DFT results

Calculations on a 2D form of tungsten ditelluride (WTe2) (+0.5% equibiaxial in-plane strain) with DFT-r2SCAN yield an E_strained − E_unstrained of 0.607 meV/atom and an average in-plane stress (tensile positive) of 0.560 N/m.
With PET-OMat-S (machine-learned potential), we obtain for RuCoNi2Al4 in R-3m (+1.6% biaxial strain in the (0001) plane) an E_strained − E_unstrained of 6.901 meV/atom and an average in-plane stress (tensile positive) of 5.459 GPa.
Calculations on La2Ag4InGa in R-3m, #166 with r2SCAN+D3(BJ) yield a N(E) within ~0.2 eV of EF of 0.322 states/eV per atom.
With PET-MAD-S 1.6 (machine-learned potential), we obtain for MgBeZn2S4 in R3m, #160 (-2.4% uniaxial strain parallel to [1-100]) a cell volume per atom of 18.8 Å3/atom.
With SevenNet-0 (machine-learned potential), we obtain for IrCuAl2 in P63mc, #186 (-1.2% uniaxial strain parallel to [1-100]) a cell volume per atom of 14.6 Å3/atom.
Calculations on Cu6GaSn in Pmm2, #25 (ε_biax = -1.6% in the (001) plane) with DFT-PBE (remark: doubtful: the k-mesh, or the interpolation on it, may be too coarse) yield a N(E) within ~0.2 eV of EF of 0.273 states/eV per atom.
With DFT-PBE, we obtain for Au2Ag2SnSb in Pmm2, #25 a N(E) within ~0.4 eV of EF of 0.363 states/eV per atom.
Calculations on tin selenide (SnSe) in P63mc, #186 with DFT (LDA) yield a cell volume per atom of 32.1 Å3/atom. Experimentally, SnSe (Fm-3m) has a volume of 27.27 Å³/atom (diffraction).
Calculations on CdMnSSe in R3m, #160 (ε_biax = +2% in the (0001) plane) with DFT-PBEsol yield a strain along the (0001) plane normal of -1.904 %.
Calculations on defect chalcopyrite zinc thiogallate (+2% (001) biaxial strain, out-of-plane dimension fixed) with SCAN yield an electron effective mass of 0.24 m₀.
Calculations on ordered TiSi0.75Ge0.25 in P2/m, #10 (ε_biax = +0.5% in the (001) plane) with DFT-PBEsol yield a calculated VBM–CBM gap of 0.00 eV.
With DFT-PBEsol, we obtain for LiBiTe2 in R3m, #160 (at the lattice parameters of LiInTe2) a DOS at EF of 0.130 states/eV per atom.
Calculations on zinc tin nitride (ZnSnN2) in R-3m, #166 (at the lattice parameters of ZnGeN2) with PET-OMat-S (machine-learned potential) yield a lowest optical-branch frequency at the BZ center (negative for an imaginary mode) of 142.9 1/cm.
Calculations on WMoSSe3 in P3m1, #156 (-0.8% uniaxial strain parallel to [11-20]) with GFN1-xTB (tight binding) yield a cell volume per atom of 18.7 Å3/atom.
With HSE06@PBE, we obtain for Li2TaNbO6 in R3, #146 a calculated VBM–CBM gap of 5.44 eV.
Calculations on ordered CdS0.75Te0.25 in Amm2, #38 (ε_biax = +1% in the (010) plane) with PET-OMat-S (machine-learned potential) yield a cell volume per atom of 28.9 Å3/atom.